SevenNet-l3i5 (machine-learned potential) run on MgNbZnNi in F-43m finished: volume = 15 Å³ per atom
hybrid DFT (HSE06) run on rhombohedral CuAlTe2 (copper aluminum telluride) in #160, +4.5% [1-100] uniaxial strain finished: volume = 28 Å³ per atom
DFT (r2SCAN) run on tetragonal Lu2ZrP3 (lutetium zirconium phosphide) in #139 finished: volume = 20 Å³ per atom
DFT-PBEsol run on SnGe6Si in I-4, +3% biaxial strain in the (001) plane finished: volume = 25 Å³ per atom
TM run on hexagonal intermetallic AlCu in #191, +1.2% [1-100] uniaxial strain finished: volume = 15 Å³ per atom; vs experimental value: unstrained AlCu (C2/m): volume = 14.03 Å³/atom (diffraction)
GAM run on TaAs2 in P-1 finished: volume = 18 Å³ per atom
BEEF-vdW run on orthorhombic Bi2O2S in #58 finished: volume = 19 Å³ per atom
DFT-PBEsol run on tetragonal Ga3BP4 in #115, +1.5% (001) biaxial strain finished: volume = 18 Å³ per atom